Simulation summary

tetragonal B2 Mn1 V2 (#127) by r2SCAN => elastic shear modulus 233 GPa, Young's modulus E 553 GPa
monoclinic Ca10 Cr9 Ni1 O40 (#5) by r2SCAN+U => elastic shear modulus 29 GPa, Young's modulus E 77 GPa
NaSr7O7F (P213) by PBEsol => elastic shear modulus 49 GPa, Young's modulus E 122 GPa
tetragonal As3 B1 Ga2 (#136) by r2SCAN => elastic shear modulus 50 GPa, Young's modulus E 124 GPa
cubic Al2 F12 Sr3 (#230) by r2SCAN => elastic shear modulus 26 GPa, Young's modulus E 67 GPa
tetragonal In1 N2 Ti2 (#129) by r2SCAN => elastic shear modulus 55.9 GPa, Young's modulus E 145 GPa
nickel orthosilicate olivine by r2SCAN+U+rVV10 => elastic shear modulus 82 GPa, Young's modulus E 211 GPa [observed: shear modulus 79.5 GPa (Brillouin spectroscopy)]
tetragonal CrNbO4 (chromium niobate) (#113) by r2SCAN => elastic shear modulus 108 GPa, Young's modulus E 280 GPa [observed: CrNbO4 (alloy, P42/mnm): shear modulus 100 GPa, Young's modulus 253 GPa]
tetragonal Al1 Pa1 Pt5 (#123) by r2SCAN => elastic shear modulus 58 GPa, Young's modulus E 158 GPa
orthorhombic MgF2 (magnesium fluoride) (#62) by r2SCAN+rVV10 => elastic shear modulus 34 GPa, Young's modulus E 81 GPa [observed: MgF2 (P42/mnm): shear modulus 53.9 GPa, Young's modulus 138 GPa (298 K)]
Ag12Cd5HfSn5TcTe12Se12 (C2) by r2SCAN+rVV10 => elastic shear modulus 11 GPa, Young's modulus E 30 GPa
tetragonal Ni1 Sb2 Y2 (#115) by r2SCAN => elastic shear modulus 47 GPa, Young's modulus E 118 GPa